First-principles data

TaGe in Fdd2
functional: OFR2
volume per atom: 17.6 Å^3/atom

Li3PSSe3 in Cm
functional: PBEsol
E_form: -0.80 eV per atom

ordered NaMg0.5Hg0.5F3 in R3, uniaxially strained by -0.5% along [1-100]
functional: r2SCAN
E_strain: 0.061 meV/atom
uniaxial stress (tension positive): -0.291 GPa

vanadium diselenide (VSe2) in R3m, under 2 GPa pressure
functional: LDA
density of states within about 0.2 eV of the Fermi energy: 0.908 states/eV per atom
⟨v_F⟩: 2.032 10⁵ m/s
degree of spin polarisation around E_F: -13.83 %
largest single-site spin moment (m_max): 0.365 Bohr magnetons

Cs2TeBr4I2 in I4/mmm
functional: DD-RSH-CAM
calculated energy band gap: 2.84 eV
observed: Cs2TeBr4I2 (alloy, Fm-3m): optical gap = 1.73 eV (300 K, UV-visible absorption onset)

Ag2FeSnS4 in Fmm2
functional: HSE06
calculated energy band gap: 1.75 eV

Cs4BaSr3Bi4 in I-42m
functional: PBE0+SOC
calculated energy band gap: 1.40 eV

ordered In0.25Al0.5Ga0.25P0.5Sb0.5 in Pm, lattice fixed to that of InAl2GaAs2Sb2
functional: HISS
calculated energy band gap: 1.00 eV

Nb2Cr3Mo in R-3m, ε_biax = -0.5% in the (0001) plane
functional: AM05
density of states within about 0.2 eV of the Fermi energy: 1.189 states/eV per atom

Ca2Rh3As in R-3m, ε_biax = -0.5% in the (0001) plane
functional: PBEsol+DMFT
largest long-lived d-shell local moment in the paramagnetic state: 0.058 Bohr magnetons
largest instantaneous d-shell magnetic moment: 1.090 Bohr magnetons
quasiparticle mass enhancement: 1.117

ordered Sr0.5Ca0.5SnTeS in P2/m
functional: r2SCAN+SOC
volume per atom: 30.2 Å^3/atom

AuCd2AlSe4 in I-42m, lattice fixed to that of AgCd2AlSe4
functional: MN15
calculated energy band gap: 2.51 eV

Na3H2F in P-3m1
functional: vdW-DF-cx
G_H: 23.70 GPa
Hill-averaged Young's modulus: 55.84 GPa
elastic stiffness coefficient c11: 61.29 GPa
elastic stiffness coefficient c12: 12.74 GPa
elastic stiffness coefficient c13: 12.90 GPa

KVBr5Cl in Imm2
functional: PBEsol
volume per atom: 30.3 Å^3/atom

V3Mo2 in R-3m, uniaxially strained by -2.25% along [0001]
functional: PBEsol
volume per atom: 13.8 Å^3/atom

ordered ZnS0.8Te0.2 in I-4
functional: HSE06
calculated energy band gap: 2.96 eV